First-principles data

formula  space group  system  method  result  measured
P₄SO₆  P2₁/c, #14  -  PBEsol+D3(BJ)  calculated smallest direct gap 3.507 eV  -
β-quartz silicon dioxide  -  -  HSE12s  calculated smallest direct gap 8.067 eV  SiO2 (P42/mnm): optical gap = 8.75 eV (single crystal, 290 K, optical absorption threshold)
InGaSSe  -  atomically thin sheet  GLLB-SC  calculated smallest direct gap 3.427 eV  -
ZnTe (zinc telluride)  P6₄22, #181  biaxially strained by -3% in the (10-10) plane  r2SCANh  calculated smallest direct gap 1.367 eV  unstrained ZnTe (sphalerite, F-43m): band gap = 2.25 eV (at Γ)
Na₂FeC₅N₆H₄O₃  Pnnm, #58  biaxially strained by -3% in the (001) plane  HSE06 hybrid DFT  calculated smallest direct gap 4.030 eV; hole mass (harmonic mean over directions) 4.270 m_e  unstrained Na2FeC5N6H4O3 (Pnnm): optical gap = 2.45 eV (single crystal, along a, 100 K, polarized absorption)
BSe  Fmm2  -  HSE06+D3  calculated smallest direct gap 4.099 eV  -
CaZrN2  R-3m  -  HSE06 hybrid DFT  calculated smallest direct gap 2.157 eV  -
Mg₃Zn₃S₂Se₄  Cm, #8  -  r2SCAN meta-GGA  calculated smallest direct gap 2.574 eV  -
SeO₂ (selenium(IV) oxide)  P2₁2₁2₁, #19  sheared by +3.6% between the [100] and [001] axes  HSE06+D3  calculated smallest direct gap 4.801 eV; hole mass (harmonic mean over directions) 5.868 m_e; energy relative to the unstrained cell 0.969 meV/atom; shear stress 0.532 GPa  -
Cs₄Au₂AsSb  Amm2, #38  -  HSE06 hybrid DFT  calculated smallest direct gap 1.694 eV  -
Ba3Bi2As4  C2/c  -  LC-ωPBE  calculated smallest direct gap 5.580 eV  -
BaPbHgO₂I₂  Cm, #8  -  HSE06 hybrid DFT  calculated smallest direct gap 3.507 eV; hole mass (harmonic mean over directions) 1.267 m_e; shear modulus (Hill average) 11.49 GPa; Young's modulus (Hill average) 29.95 GPa; Poisson's ratio (Hill average) 0.303; longitudinal speed of sound in a polycrystal 2.418 km/s  -
AsSeBr  P63mc  -  DFT-LDA  calculated smallest direct gap 1.255 eV  -
Sc₂H₂FBr₃  P3m1, #156  sheared by +2.25% between the [11-20] and [0001] axes  M06-SX  calculated smallest direct gap 4.564 eV  -
ZrSn₂S₄Se₂  Cm, #8  uniaxial strain ε = +0.8% along [010]  HSE06+D3  calculated smallest direct gap 1.885 eV; hole mass (harmonic mean over directions) 0.447 m_e; energy relative to the unstrained cell 0.546 meV/atom; uniaxial stress, positive in tension 0.919 GPa  -
InGaZnO₄ (IGZO)  R3m, #160  -  DFT-LDA  calculated smallest direct gap 1.131 eV  InGaZnO4 (R-3m): band gap = 3.5 eV (single crystal)
KBe₂BO₃F₂  R-3c, #167  -  HSE03  calculated smallest direct gap 7.889 eV  KBe2BO3F2 (R32): optical gap = 8.43 eV (UV absorption edge)
barium copper titanium sulfide BaCu₂TiS₄  I222, #23  pressure: 3 GPa  TASK  calculated smallest direct gap 0.785 eV  -
C₅H₈F₄N₂O  C2/c, #15  pressure: 1.5 GPa  DD-RSH-CAM  calculated smallest direct gap 9.872 eV  -
K2SnSeTe  P21/m  +0.75% uniaxial strain along [010]  r2SCANh  calculated smallest direct gap 1.683 eV  -
As₂SeO₆  Ccce, #68  -  HSE12s  calculated smallest direct gap 2.666 eV; median energy of the optical transitions 6.555 eV  -
MgPb₃S₃Se  R3m, #160  biaxially strained by +4.5% in the (0001) plane, cell otherwise fixed  HSE06 hybrid DFT  calculated smallest direct gap 1.248 eV; median energy of the optical transitions 3.723 eV  -
Li2CdTe2  P21/m  -  GW (G0W0@HSE06)  calculated smallest direct gap 1.743 eV  -
Al4SiC4  P63mc  -  DFT-LDA  calculated smallest direct gap 1.935 eV  smallest direct gap = 3.2 eV (hexagonal wurtzite-type Al4SiC4, phase modulated spectroscopic ellipsometry)